Simulation summary

Pb3MgSe2Te2 (No. 160), +2% biaxial strain parallel to (10-10)
functional: LDA
volume: 28.8 Å³/atom

HfNbTa2Ge2 (No. 63)
functional: BEEF-vdW
volume: 18.0 Å³/atom

TaRhPt (No. 44)
functional: PET-OMAD-S (machine-learned potential)
volume: 15.2 Å³/atom

corundum-type gallia, -1.2% biaxial strain parallel to (10-10)
functional: GFN1-xTB (tight binding)
volume: 10.3 Å³/atom
expt.: unstrained Ga2O3 (C2/m): volume 10.44 Å³/atom (273 K, diffraction)

InGa2P3 (No. 119), +1.5% biaxial strain parallel to (001)
functional: r²SCAN
volume: 22.3 Å³/atom

indium orthotantalate (InTaO4) (No. 216)
functional: PBEsol
volume: 29.4 Å³/atom
expt.: InTaO4 (P2/c): volume 11.98 Å³/atom (diffraction)

Ca2PI (No. 166)
functional: PBEsol
volume: 28.6 Å³/atom
expt.: volume 29.75 Å³/atom (diffraction)

NiCuIn4 (P4/mmm), at 3 GPa
functional: PET-MAD-S 1.6 (machine-learned potential)
volume: 19.4 Å³/atom

La4Pt2Cu5Ag (Fmm2)
functional: HISS
volume: 22.2 Å³/atom

ScAl2BN4 (No. 6)
functional: PBEsol
volume: 10.2 Å³/atom

GaAlNP (No. 156), -0.75% [11-20] uniaxial strain
functional: rSCAN
remark: doubtful: the cell isn't fully relaxed
volume: 15.1 Å³/atom

RbTlInNbTe4 (I222)
functional: PET-OMat-S (machine-learned potential)
volume: 39.4 Å³/atom